C15H26Br2N2Zn (P1): theory against experiment

Volume
- calculated, r2SCAN+rVV10: 8.83 Å³/atom
- expt.: 9.39 Å³/atom (296 K, diffraction)